DFT results

According to r²SCAN, rhombohedral SrCa₃(CO₃)₄ (R32, #155) has an electron effective mass for density of states calculations of 2.6 m_0, a 300 K effective density of conduction-band states N_C of 1.1e+20 cm^-3, a ΔE to next CB of 0.23 eV, an effective mass of holes of 5.0 m_0, a hole DOS mass m_dh of 4.1 m_0 and a valence band effective density of states N_v at 300 K of 2.1e+20 cm^-3.
According to r2SCAN+rVV10, monoclinic Rb₃PmTb₂Se₆ (C2/m, #12) has an electron effective mass for density of states calculations of 1.3 m_0, a 300 K effective density of conduction-band states N_C of 3.8e+19 cm^-3, a ΔE to next CB of 0.34 eV, an effective mass of holes of 0.74 m_0, a hole DOS mass m_dh of 1.4 m_0 and a valence band effective density of states N_v at 300 K of 4.3e+19 cm^-3.
At the r2SCAN+rVV10 level, RbK2LaCl6 (R3) shows an electron effective mass for density of states calculations of 39 m_0, a 300 K effective density of conduction-band states N_C of 6.2e+21 cm^-3, a ΔE to next CB of 0.07 eV, an effective mass of holes of 42 m_0, a hole DOS mass m_dh of 30 m_0 and a valence band effective density of states N_v at 300 K of 4.1e+21 cm^-3.
At the r2SCAN+rVV10 level, Cs2Ge3Br8 (C2/m) shows an electron effective mass for density of states calculations of 0.84 m_0, a 300 K effective density of conduction-band states N_C of 1.9e+19 cm^-3, a ΔE to next CB of 0.73 eV, an effective mass of holes of 5.3 m_0, a hole DOS mass m_dh of 10 m_0 and a valence band effective density of states N_v at 300 K of 8.3e+20 cm^-3.
According to r2SCAN+U, tetragonal Na₂SrCoO₄ (I-4, #82) has an electron effective mass for density of states calculations of 12 m_0, a 300 K effective density of conduction-band states N_C of 9.8e+20 cm^-3, an energy offset of the next same-spin conduction band of 0.00 eV, an effective mass of holes of 19 m_0, a hole DOS mass m_dh of 16 m_0 and a valence band effective density of states N_v at 300 K of 1.6e+21 cm^-3.
According to r2SCAN+U, monoclinic CaMnF₅ (C2/c, #15) has an electron effective mass for density of states calculations of 9.4 m_0, a 300 K effective density of conduction-band states N_C of 7.2e+20 cm^-3, an energy offset of the next same-spin conduction band of 0.00 eV, an effective mass of holes of 4.1 m_0, a hole DOS mass m_dh of 9.2 m_0 and a valence band effective density of states N_v at 300 K of 7e+20 cm^-3.
Experimentally, ZnAs2 (P21/c) has a hole mass of 0.89 m_e (analysis of exciton-polariton optical spectra). At the r²SCAN level, tetragonal ZnAs₂ (P4₃2₁2, #96) shows an electron effective mass for density of states calculations of 2.0 m_0, a 300 K effective density of conduction-band states N_C of 7.1e+19 cm^-3, a ΔE to next CB of 0.00 eV, an effective mass of holes of 0.52 m_0, a hole DOS mass m_dh of 1.4 m_0 and a valence band effective density of states N_v at 300 K of 4.2e+19 cm^-3.
According to r²SCAN, trigonal CaYIO₆ (P-31c, #163) has an electron effective mass for density of states calculations of 0.75 m_0, a 300 K effective density of conduction-band states N_C of 1.6e+19 cm^-3, a ΔE to next CB of 0.38 eV, an effective mass of holes of 6.3 m_0, a hole DOS mass m_dh of 18 m_0 and a valence band effective density of states N_v at 300 K of 2e+21 cm^-3.
According to r2SCAN+U, MgMo2O5 (Cmcm) has an electron effective mass for density of states calculations of 6.5 m_0, a 300 K effective density of conduction-band states N_C of 4.2e+20 cm^-3, an energy offset of the next same-spin conduction band of 0.00 eV, an effective mass of holes of 4.8 m_0, a hole DOS mass m_dh of 7.3 m_0 and a valence band effective density of states N_v at 300 K of 5e+20 cm^-3.
According to r²SCAN, hexagonal Pm(OH)₃ (P6₃/m, #176) has an electron effective mass for density of states calculations of 0.59 m_0, a 300 K effective density of conduction-band states N_C of 1.1e+19 cm^-3, a ΔE to next CB of 1.60 eV, an effective mass of holes of 1.3 m_0, a hole DOS mass m_dh of 1.5 m_0 and a valence band effective density of states N_v at 300 K of 4.5e+19 cm^-3.
At the r2SCAN+rVV10 level, triclinic C₁₄H₁₂Br₂N₈O₄Pd (P-1, #2) shows an electron effective mass for density of states calculations of 5.8 m_0, a 300 K effective density of conduction-band states N_C of 3.5e+20 cm^-3, a ΔE to next CB of 0.26 eV, a hole DOS mass m_dh of 18 m_0, a valence band effective density of states N_v at 300 K of 1.9e+21 cm^-3 and an energy separation between the two highest valence bands of 0.20 eV.
According to r²SCAN, trigonal LiAgPtCl₆ (P-31c, #163) has an electron effective mass for density of states calculations of 6.6 m_0, a 300 K effective density of conduction-band states N_C of 4.3e+20 cm^-3, a ΔE to next CB of 0.00 eV, an effective mass of holes of 1.5 m_0, a hole DOS mass m_dh of 3.4 m_0 and a valence band effective density of states N_v at 300 K of 1.6e+20 cm^-3.
According to r²SCAN, cubic EuRhF₆ (Fm-3m, #225) has an electron effective mass for density of states calculations of 20 m_0, a 300 K effective density of conduction-band states N_C of 2.3e+21 cm^-3, an energy offset of the next same-spin conduction band of 2.31 eV, an energy of the opposite-spin conduction band minimum above the CBM of 2.40 eV, an effective mass of holes of 13 m_0 and a hole DOS mass m_dh of 24 m_0.
At the r2SCAN+rVV10 level, C9H11ClCu2O10 (Cmcm) shows an electron effective mass for density of states calculations of 12 m_0, a 300 K effective density of conduction-band states N_C of 1.1e+21 cm^-3, an energy offset of the next same-spin conduction band of 0.00 eV, an effective mass of holes of 15 m_0, an intralayer hole effective mass of 14 m_0 and a hole DOS mass m_dh of 10 m_0.
According to r²SCAN, Na3Zn2SbO6 (C2/m) has an electron effective mass for density of states calculations of 0.34 m_0, a 300 K effective density of conduction-band states N_C of 5.1e+18 cm^-3, a ΔE to next CB of 3.82 eV, an effective mass of holes of 3.4 m_0, a hole DOS mass m_dh of 9.7 m_0 and a valence band effective density of states N_v at 300 K of 7.6e+20 cm^-3.
At the r2SCAN+rVV10 level, triclinic C₁₁H₁₅N₅S (P-1, #2) shows an electron effective mass for density of states calculations of 5.5 m_0, a 300 K effective density of conduction-band states N_C of 3.2e+20 cm^-3, a ΔE to next CB of 0.00 eV, an effective mass of holes of 5.3 m_0, a hole DOS mass m_dh of 4.4 m_0 and a valence band effective density of states N_v at 300 K of 2.3e+20 cm^-3.
According to r2SCAN+rVV10, monoclinic Ca₃SbP (C2/m, #12) has an electron effective mass for density of states calculations of 1.9 m_0, a 300 K effective density of conduction-band states N_C of 6.3e+19 cm^-3, a ΔE to next CB of 0.29 eV, an effective mass of holes of 0.36 m_0, a hole DOS mass m_dh of 0.42 m_0 and a valence band effective density of states N_v at 300 K of 6.8e+18 cm^-3.
According to r2SCAN+U, monoclinic Sc₂Ti₄O₉ (Cc, #9) has an electron effective mass for density of states calculations of 6.9 m_0, a 300 K effective density of conduction-band states N_C of 4.6e+20 cm^-3, an energy offset of the next same-spin conduction band of 0.00 eV, an effective mass of holes of 13 m_0, a hole DOS mass m_dh of 9.2 m_0 and a valence band effective density of states N_v at 300 K of 7e+20 cm^-3.
According to r²SCAN, MgAlF5 (Immm) has an electron effective mass for density of states calculations of 0.56 m_0, a 300 K effective density of conduction-band states N_C of 1.1e+19 cm^-3, a ΔE to next CB of 4.64 eV, an effective mass of holes of 3.4 m_0, a hole DOS mass m_dh of 3.9 m_0 and a valence band effective density of states N_v at 300 K of 1.9e+20 cm^-3.
At the r2SCAN+rVV10 level, monoclinic C₁₀H₁₈Cl₂O₂ (P2₁, #4) shows an electron effective mass for density of states calculations of 4.5 m_0, a 300 K effective density of conduction-band states N_C of 2.4e+20 cm^-3, a ΔE to next CB of 0.16 eV, an effective mass of holes of 8.6 m_0, a hole DOS mass m_dh of 8.3 m_0 and a valence band effective density of states N_v at 300 K of 6e+20 cm^-3.
At the r2SCAN+rVV10 level, orthorhombic KAuNpTe₃ (Cmcm, #63) shows an electron effective mass for density of states calculations of 4.2 m_0, a 300 K effective density of conduction-band states N_C of 2.1e+20 cm^-3, an energy offset of the next same-spin conduction band of 0.01 eV, an effective mass of holes of 1.2 m_0, a hole DOS mass m_dh of 2.5 m_0 and a valence band effective density of states N_v at 300 K of 1e+20 cm^-3.
At the r²SCAN level, HgZn(SeCN)4 (I-4) shows an electron effective mass for density of states calculations of 1.6 m_0, a 300 K effective density of conduction-band states N_C of 5e+19 cm^-3, a ΔE to next CB of 1.57 eV, an effective mass of holes of 4.8 m_0, a hole DOS mass m_dh of 8.7 m_0 and a valence band effective density of states N_v at 300 K of 6.4e+20 cm^-3.
At the r2SCAN+U+rVV10 level, triclinic CsMnGe₂Br₈ (P-1, #2) shows an electron effective mass for density of states calculations of 2.8 m_0, a 300 K effective density of conduction-band states N_C of 1.2e+20 cm^-3, an energy offset of the next same-spin conduction band of 2.95 eV, an energy of the opposite-spin conduction band minimum above the CBM of 2.61 eV, an effective mass of holes of 2.5 m_0 and a hole DOS mass m_dh of 2.3 m_0.
According to r2SCAN+U, triclinic MgSc₂VO₆ (P1, #1) has an electron effective mass for density of states calculations of 7.9 m_0, a 300 K effective density of conduction-band states N_C of 5.6e+20 cm^-3, an energy offset of the next same-spin conduction band of 0.04 eV, an energy of the opposite-spin conduction band minimum above the CBM of 0.72 eV, an effective mass of holes of 13 m_0 and a hole DOS mass m_dh of 8.2 m_0.